Q: What does DFT (LDA) give for δ2-MoN (uniaxially strained by +2.25% along [0001])?
A: The density of states within about 0.2 eV of the Fermi level is 0.490 states/eV per atom, the mean Fermi velocity is 6.948 10⁵ m/s and the uniaxial stress, positive in tension is 16.43 GPa.

Task: estimate the r²SCAN+D3(BJ) result for ZrNCl (R-3m) (-1.5% biaxial strain in the (0001) plane).
Answer: lattice constant a 3.550 Å, lattice constant c 27.86 Å, density 4.609 g/cm³, mean distance to the nearest neighbour 2.315 Å, shortest distance from N to its first shell of neighbours 2.104 Å and longest distance from N to its first shell of neighbours 2.196 Å
In experiments on unstrained ZrNCl (R-3m), a = 3.605, c = 27.672 Å (single crystal, single-crystal X-ray diffraction).

Task: estimate the WC result for Si2COS (Cc) (-2.4% uniaxial strain along [010]).
Answer: hole mass (harmonic mean over directions) 1.152 m_e

Task: estimate the DFT-PBEsol result for Zr5TiN6 (Pmmm) (-3% biaxial strain in the (001) plane, other dimensions held).
Answer: calculated band gap 0.00 eV

Task: estimate the HSE06@PBE result for GaTaO₄ (P2/c, monoclinic) (constrained to the InTaO₄ lattice).
Answer: calculated smallest direct gap 4.869 eV

Task: estimate the DFT-PBE result for LaPtBi (F4̄3m, cubic) (constrained to the LuPtBi lattice).
Answer: longitudinal speed of sound in a polycrystal 4.044 km/s, transverse speed of sound in a polycrystal 1.939 km/s and elastic Debye temperature 222.4 K

Q: What does DFT-r2SCAN give for NiAl₂ (P3̄m1, trigonal) (uniaxially strained by -0.8% along [0001]) (remark: doubtful)?
A: The mean Fermi velocity is 6.153 10⁵ m/s.

Task: estimate the DFT-PBEsol result for HfSi (Cmcm, orthorhombic).
Answer: density of states within about 0.4 eV of the Fermi level 0.483 states/eV per atom

Q: What does LDA (VWN) give for PdNiTe₄ (P2/m, monoclinic)?
A: The density of states within about 0.2 eV of the Fermi level is 0.485 states/eV per atom.

Task: estimate the DFT-PBE result for YSc3Ga3N7 (I4mm) (on the lattice of YSc3In3N7) (remark: doubtful: a control may not isolate what it is meant to, or may not be quite as described).
Answer: mean electron effective mass 0.27 m_e

Q: What does WC give for LuYAl₂O₆ (P4/mmm, tetragonal) (under an applied pressure of 8 GPa)?
A: The hole mass (harmonic mean over directions) is 0.721 m_e.

Q: What does DFT-PBEsol give for Cd₂SeTe (P3m1, trigonal) (uniaxially strained by -3% along [11̄00])?
A: The mean transverse strain is 1.057 %.